Magnéli phase V9O17, (001) in-plane biaxial strain of +0.75% | r2SCAN meta-GGA (remark: doubtful: the cells may differ in a second way, such as a distortion that only some of them made, so their differences needn't come from the stated change) | mean distance to the nearest neighbour 1.854 Å | shortest distance from O to its first shell of neighbours 1.731 Å | longest distance from O to its first shell of neighbours 2.125 Å
InB5PSb5 (P3m1, #156) | PET-OMat-S (machine-learned potential) | volume 19.8 Å³ per atom
TaWIrCo5 (Amm2, #38) | HSE06 hybrid DFT | density of states within about 0.2 eV of the Fermi level 0.378 states/eV per atom | shear modulus (Hill average) 163.1 GPa | Young's modulus (Hill average) 415.1 GPa | Poisson's ratio (Hill average) 0.272 | longitudinal speed of sound in a polycrystal 5.930 km/s | transverse speed of sound in a polycrystal 3.317 km/s
Zn2CuGaSe4 (Amm2, #38) | r2SCAN meta-GGA | volume 22.5 Å³ per atom
Rh7Al (Fm-3m, #225), -2.25% (001) biaxial strain, out-of-plane dimension fixed | BEEF-vdW | density of states within about 0.2 eV of the Fermi level 1.010 states/eV per atom | energy relative to the unstrained cell 25.48 meV/atom | mean in-plane stress, positive in tension -13.11 GPa
cubic K3ScF6 | rSCAN | volume 17.8 Å³ per atom
Cu6Ge (R-3m, #166) | PET-MAD-S 1.6 (machine-learned potential) | volume 12.0 Å³ per atom
Fe3Ni (Immm), at 8 GPa | GGA-PBEsol | volume 10.6 Å³ per atom
orthorhombic CaZrO3 (Pnma), +0.8% biaxial strain in the (010) plane | HSE06 hybrid DFT | calculated band gap 5.62 eV
Ti3Mo2Cu (P4/mmm, #123) | EAM (force field) | bulk modulus 146 GPa
BaIrPb (P4/nmm, #129), pressurized to 4 GPa | OFR2 | density of states within about 0.2 eV of the Fermi level 0.702 states/eV per atom
HfAgZn2 (Fm-3m, #225) | MACE-MPA-0 (machine-learned potential) | shear modulus (Hill average) 49.08 GPa | Young's modulus (Hill average) 127.5 GPa | elastic constant C11 143.8 GPa | elastic constant C12 86.13 GPa | elastic constant C44 70.13 GPa | Poisson's ratio (Hill average) 0.298
Sb3AsS3 (R-3m), -0.75% biaxial strain in the (0001) plane | r²SCAN+D3(BJ) | lattice constant a 3.889 Å | lattice constant c 79.85 Å | density 5.110 g/cm³ | mean distance to the nearest neighbour 2.694 Å | shortest distance from Sb to its first shell of neighbours 2.652 Å | longest distance from Sb to its first shell of neighbours 2.882 Å
In3S4 (Fd-3m, #227), (001) in-plane biaxial strain of +1% | SevenNet-0 (machine-learned potential) | volume 25.3 Å³ per atom [lab value: unstrained In3S4 (Fd-3m): volume = 22.02 Å³/atom (diffraction)]
C8H12S4 (P-1, #2), pressurized to 1.5 GPa | rVV10 | volume 10.0 Å³ per atom
ordered Cd0.75Hg0.25S0.5Se0.5 (R3m, #160) | GW (G₀W₀@r²SCAN) | calculated smallest direct gap 1.074 eV
V2MoC2 (Cmc21, #36), in the unit cell of V2CrC2 | MS-B86bl | density of states within about 0.2 eV of the Fermi level 0.522 states/eV per atom
PdAu2Sn4 (R-3m) | r²SCAN-L | density of states within about 0.2 eV of the Fermi level 0.426 states/eV per atom
Cd5ZnS2Te4 (Cm) | PET-OMat-S (machine-learned potential) | bulk modulus 40 GPa
Hf2RuPdBi2 (I-42d) | r2SCAN meta-GGA | volume 22.0 Å³ per atom
LaAu5 (F-43m, #216) | OFR2 | calculated band gap 0.00 eV
Ba2PrRuO6 (P4/mmm, #123), uniaxial ε_[100] = +4.5%, ε_⊥ = 0 | GGA-PBEsol | mean distance to the nearest neighbour 2.221 Å | shortest distance from Ru to its first shell of neighbours 2.010 Å | longest distance from Ru to its first shell of neighbours 2.089 Å
Ag3BiO4 (Amm2, #38) | GGA-PBEsol | volume 14.9 Å³ per atom
Co3Ga (Fm-3m, #225) | r2SCAN meta-GGA | energy of formation -0.12 eV per atom